Calculated properties

Task: estimate the PET-OMat-S (machine-learned potential) result for wurtzite-derived Zn$_{2}$PN$_{3}$ (uniaxial strain ∥ [100]: +1%).
Answer: atomic volume 10.8 Å³/atom

Task: estimate the HSE06 result for Zn$_{4}$CdSe$_{4}$Te (space group R3m, no. 160) (pressure: 0.5 GPa).
Answer: calculated bandgap 0.68 eV

Q: What does MS-B86bl give for RhIrLa (space group Imma, no. 74)?
A: The density of states within about 0.2 eV of the Fermi energy is 0.551 states/eV per atom.

Q: What does HSE06 give for CaBa$_{2}$GeTe$_{4}$ (space group P2/m, no. 10)?
A: The calculated smallest valence-to-conduction band gap at the same k-point is 2.316 eV.

Q: What does MACE-MPA-0 (machine-learned potential) give for GaMnGe (space group P4/nmm, no. 129) (-2.4% [100] uniaxial strain, lateral dimensions fixed)?
A: The min. optical phonon freq. at Γ (imag. as negative) is 96.01 cm-1.

Task: estimate the N12-SX result for AlIn$_{3}$As$_{3}$Sb (space group Pmm2, no. 25) (pressure: 2 GPa).
Answer: atomic volume 27.4 Å³/atom

Q: What does r²SCAN0 give for InSc$_{2}$N$_{3}$ (space group P$\bar{3}$m1, no. 164) (pressure: 2 GPa)?
A: The calculated bandgap is 3.11 eV.

Task: estimate the LAK result for Co$_{2}$B (space group I4/mcm, no. 140) (pressure: 8 GPa).
Answer: calculated bandgap 0.00 eV
As measured, Co2B (I4/mcm) at ambient pressure has a band gap of 0 eV (a metal, no gap).

Task: estimate the PBEsol result for NaLiAu2Pb2Te4 (space group P2) (-1% uniaxial strain along [100]) (remark: without LO-TO splitting).
Answer: highest-frequency Γ mode without LO–TO splitting 268 cm-1

Q: What does HSE06 give for GaSbO$_{4}$ (space group F$\bar{4}$3m, no. 216)?
A: The Poisson's ratio (Voigt–Reuss–Hill average) is 0.393, the polycrystalline longitudinal sound velocity is 6.572 km s⁻¹, the shear sound speed (polycrystalline) is 2.755 km s⁻¹ and the Debye temperature derived from elastic moduli is 318.0 K.

Q: What does PBEsol give for L12 Pt$_{3}$Mn (+0.8% biaxial strain parallel to (110))?
A: The atomic volume is 14.7 Å³/atom.
In experiments on unstrained Pt3Mn (Pm-3m), the volume is 14.83 Å³/atom (diffraction).

Q: What does r2SCAN give for SnGe4S2Se3 (space group R3m) (remark: doubtful: it relaxed to a cell whose proportions differ from the given one's by over 8%)?
A: The hole conductivity effective mass (directional harmonic mean) is 0.404 m_e.